Computed values

When GaSb (F-43m) is measured, the Knoop hardness is 4.4 GPa, the longitudinal speed of sound is 4.3 km/s, the transverse speed of sound is 2.52 km/s and the Debye temperature is 265 K. We ran vdW-DF-cx on zincblende gallium antimonide and found that its Vickers hardness (empirical model) is 4.398 GPa, its polycrystalline longitudinal sound velocity is 4.020 km s⁻¹, its polycrystalline transverse sound velocity is 2.298 km s⁻¹ and its θD from elastic constants is 247.9 K.
Experiment gives GaAs (F-43m) a Vickers hardness of 6.8 GPa (load 0.5 N, 295 K), a longitudinal speed of sound of 5.2 km/s (293 K), a transverse speed of sound of 3.35 km/s (300 K) and a Debye temperature of 344 K (cubic). We ran PET-OMat-S (machine-learned potential) on zinc-blende GaAs (F-43m) and found that its Vickers hardness (empirical model) is 5.761 GPa, its polycrystalline longitudinal sound velocity is 4.670 km s⁻¹, its polycrystalline transverse sound velocity is 2.752 km s⁻¹ and its θD from elastic constants is 315.5 K.
Experiment gives Si (Fd-3m) a Vickers hardness of 12 GPa, a longitudinal speed of sound of 9.2 km/s, a transverse speed of sound of 5.5 km/s and a Debye temperature of 658 K (value at 0 K). We ran spline MEAM (force field) on diamond cubic silicon (Fd3̄m) and found that its Vickers hardness (empirical model) is 7.277 GPa, its polycrystalline longitudinal sound velocity is 8.388 km s⁻¹, its polycrystalline transverse sound velocity is 4.548 km s⁻¹ and its θD from elastic constants is 556.5 K.
When cubic ordered InSb₀.₇₅P₀.₂₅ (P4̄3m) is calculated with DFT (PBEsol), the Vickers hardness (empirical model) is 3.388 GPa, the polycrystalline longitudinal sound velocity is 3.741 km s⁻¹, the polycrystalline transverse sound velocity is 2.015 km s⁻¹ and the θD from elastic constants is 210.7 K.